First-principles data

NiAl6(11-20) slab (R-3m), 5.6 Å thick film
functional: r2SCAN
vacuum work function: 4.27 eV

Cs2PbSnBr3Cl3 (Cmmm)
functional: LDA
remark: doubtful: it includes the strain energy of another functional's geometry
mixing energy relative to Cs2PbSnBr6 and Cs2PbSnCl6 in the P4/mmm structure: 2.323 meV/atom

MgZnF4, thin (100)-oriented layer, t_film ≈ 13 Å, surface ∥ parent {110}_tet, Cl replacing the outermost F
functional: HSE06@PBE
theoretical Eg^dir: 2.821 eV

TiTaAlC (P6_3mc), neutral titanium vacancy (V_Ti), 32-atom host supercell
functional: PBE
density of states within about 0.4 eV of the Fermi energy: 0.376 states/eV per atom

In2Al2GaAs5 (C2)
functional: TPSS
remark: doubtful: it includes the strain energy of another functional's geometry
ΔHf: -0.34 eV atom⁻¹

InGaAlSb3(010) slab (Imm2), 8.9 Å thick film
functional: PBEsol
E_surf: 0.52 J/m^2

SmO (Fm-3m), La substituting for Sm, 25% La
functional: PBEsol
remark: doubtful
density of states within about 0.4 eV of the Fermi energy: 2.001 states/eV per atom
DOS spin polarization near EF: 88.26 %

SrCaSnPbO6 (I-4)
functional: HSE06@PBE
theoretical electronic band gap: 2.12 eV

GaAl4As3Sb2 (Cm), silicon dopant on an aluminum site (Si_Al) (next to 3 As and 1 Sb), 1/12 substitution
functional: PBE+D3(BJ)
remark: doubtful: it includes the strain energy of another functional's geometry
substitution energy: 1.66 eV

K3Mn2Cl7 (I4/mmm), neutral K vacancy (12-fold site), 24-atom cell, from the pure elements
functional: MACE-MPA-0 (machine-learned potential)
formation energy: 3.30 eV

Hf2SnS6 (C2/m), 2D form, 1-layer
functional: rSCAN
direction-averaged hole mass mh (harmonic mean): 0.438 m₀

CdO (F-43m)
functional: HSE06+D3(BJ)
theoretical electronic band gap: 0.99 eV
experiment: CdO (Fm-3m): optical gap 2.2 eV

InGaS3(10-10) slab (R32), 5.5 Å thick film
functional: HSE06@PBE
theoretical electronic band gap: 3.02 eV
experiment: bulk InGaS3 (P61): band gap 2.73 eV (imaging spectroscopic ellipsometry)

Ba2HfO4 (I4/mmm), (001) surface, 6.8 Å film
functional: LDA
ionization energy: 3.33 eV

H4SnN2F2 (C2/m), 2D form, 1-layer
functional: r2SCAN
remark: doubtful: it includes the strain energy of another functional's geometry
ΔHf: -1.06 eV atom⁻¹

zinc-blende InP (F-43m), neutral P vacancy, 32-atom cell
functional: PBEsol
theoretical widest band gap in the vicinity of the Fermi level: 0.755 eV
theoretical E_LUMO − E_HOMO: 0.000 eV
experiment: undoped InP (F-43m): band gap 1.35 eV (300 K)